As measured, unstrained V3Ga (β, Cr3Si type, Pm-3n) has a band gap of 0 eV (a metal, no gap). Calculations on A15 V<sub>3</sub>Ga (fixed V<sub>3</sub>Al cell) with HSE06 yield a calculated E<sub>g</sub> of 0.0 eV.
Calculations on orthorhombic HfPb<sub>2</sub>GeO<sub>8</sub> in Cmm2, no. 35 (fixed HfSn<sub>2</sub>GeO<sub>8</sub> cell) with r2SCAN yield a calculated E<sub>g</sub> of 1.5 eV.
In the lab, Ta2Se (P4/nmm) shows a volume of 18.67 Å³/atom (diffraction). Calculations on tetragonal Ta<sub>2</sub>Se in P4/nmm, no. 129 with r2SCAN+D3(BJ) yield a V/N of 19 A^3/atom.
With PBEsol, we obtain for hexagonal YSeF in P6<sub>3</sub>mc, no. 186 (fixed BiSeF cell) a lowest zone-center optical phonon frequency (negative if imaginary) of 42.27 cm-1, an average high-frequency dielectric constant of 4.969, a static refractive index n(0) averaged over directions of 2.229 and a birefringence (n<sub>e</sub> − n<sub>o</sub>) of -0.065.
Calculations on tetragonal SrNiSi in P4/nmm, no. 129 with PBEsol+DMFT yield a maximum dynamically screened moment of a d shell in the paramagnetic state of 0.060 μ_B, a largest instantaneous d-shell moment m<sub>inst</sub> of 0.975 μ_B and a quasiparticle mass enhancement factor m*/m<sub>b</sub> of 1.106.
Calculations on tetragonal ordered Mg<sub>0.2</sub>Zn<sub>0.8</sub>S in I-4m2, no. 119 with HSE06 yield a calculated lowest direct band-gap energy E<sub>dir</sub> of 3.538 eV.
With SevenNet-l3i5 (machine-learned potential), we obtain for L12 TiPd<sub>3</sub> ((111) in-plane biaxial strain of +1.5%) an energy difference ΔE with respect to the unstrained lattice of 5.311 meV atom⁻¹ and an average in-plane normal stress (+ tensile, − compressive) of 3.602 GPa.
With BEEF-vdW, we obtain for rhombohedral CdAl<sub>4</sub>P<sub>4</sub>Se in R3m, no. 160 an enthalpy of formation of -0.6 eV atom⁻¹.
With PBEsol, we obtain for tetragonal Sc<sub>2</sub>S in P4/nmm, no. 129 an electronic DOS in a window of about ±0.2 eV centered on the Fermi energy of 0.852 states/eV per atom, an isotropically averaged Drude plasma energy of 2.735 eV, a bare in-plane plasma frequency ω<sub>p</sub>,ab of 2.921 eV, an unscreened plasma frequency along c of 2.315 eV, a ρ × λ (directional average) of 20.59 10⁻¹⁶ Ω m² and an in-plane ρλ product of 18.18 10⁻¹⁶ Ω m².
With HSE06+D3(BJ), we obtain for In3GaSe3S in Cm (+1% uniaxial strain along [001]) (remark: without LO-TO splitting) a highest optical phonon frequency at Γ of 297 cm-1.
With BLYP, we obtain for KCoSe2 in R3m a reciprocal of the direction-averaged inverse hole effective mass of 2.753 m_0.
Calculations on rhombohedral In<sub>2</sub>Al<sub>3</sub>AsBi<sub>4</sub> in R3m, no. 160 with r2SCAN yield a V/N of 33 A^3/atom.
Calculations on Ca6SeS5 in P-62m with PBEsol yield an effective mass of electrons of 0.49 m_0.
With LDA, we obtain for Ti3AuN in No. 221 (+3% biaxial strain in the (001) plane) (remark: doubtful) a V/N of 14 A^3/atom.
With PBEsol, we obtain for tetragonal Au<sub>2</sub>Pd in I4/mmm, no. 139 an in-plane ρλ product of 11.66 10⁻¹⁶ Ω m² and a bulk resistivity × MFP, c direction of 9.284 10⁻¹⁶ Ω m².
With PBEsol, we obtain for trigonal LiMgTeI in P3m1, no. 156 an elastic modulus C<sub>33</sub> of 51.43 GPa, an elastic modulus C<sub>44</sub> of 6.24 GPa, a Poisson's ratio (Hill) of 0.336, a polycrystalline longitudinal sound velocity of 3.067 km s⁻¹, an isotropic aggregate V<sub>S</sub> of 1.524 km s⁻¹ and a Θ<sub>D</sub> (elastic) of 164.3 K.